First-principles data

ordered Sc0.5Al0.5N [P3m1, no. 156], uniaxial [11-20] strain of -3.6% by HSEsol => calculated Eg (direct) 4.360 eV
ordered Ge0.875Si0.125 [Pmm2, no. 25] by GFN1-xTB (tight binding) (remark: doubtful: the gap is so narrow that the bands may be crossed or inverted) => calculated Eg (direct) 0.097 eV
zirconium oxide sulfide [P-4m2, no. 115] by LDA => calculated Eg (direct) 1.458 eV
MgO2Sn [P4mm, no. 99] by PBEsol => calculated Eg (direct) 1.774 eV
AlGa2P3 [P3m1, no. 156], P3m1 ordered phase, 17% dissimilar pairs by HSE06@PBE => calculated Eg (direct) 2.338 eV
w-boron monoarsenide, -1% isotropic strain within the (0001) plane by HSE06@PBE => calculated Eg (direct) 3.130 eV; vs measured: unstrained BAs (zinc blende, F-43m): smallest direct gap 4.12 eV (300 K, spectroscopic ellipsometry)
Al2B3N5 [Cm, no. 8], -1.5% isotropic strain within the (001) plane by LAK => calculated Eg (direct) 3.877 eV
ordered Sb2Se0.5Te2.5, two-dimensional structure, +0.5% equibiaxial in-plane strain by PBE => calculated Eg (direct) 0.884 eV
GeO8Si2Zr [I-4m2, no. 119] by HSE06@PBE => calculated Eg (direct) 2.809 eV
In6O12W [R-3, no. 148] by SCAN => calculated Eg (direct) 2.676 eV
AlAs3Ga2 [Imm2, no. 44] by PBE => calculated Eg (direct) 0.606 eV
manganese(II) chromite [I4_1md, no. 109], -1.5% isotropic strain within the (100) plane by HSEsol => calculated Eg (direct) 3.749 eV, max. atomic spin moment ms 4.449 Bohr magnetons; vs measured: unstrained MnCr2O4 (Fd-3m): band gap 2.5 eV (single crystal, 10 K, optical conductivity onset from reflectivity)
InGa3Al2N6 [Cm], -1% uniaxial strain along [010] by HSE06@PBE => calculated Eg (direct) 3.021 eV
PbZrN2 [P3m1], at 3 GPa by HSEsol => calculated Eg (direct) 1.364 eV
B6N7Sc [Fmm2, no. 42], in the AlB6N7 lattice by r²SCAN+rVV10 => calculated Eg (direct) 2.530 eV
HfN4Si2 [P2_1/m, no. 11] by WC => calculated Eg (direct) 2.308 eV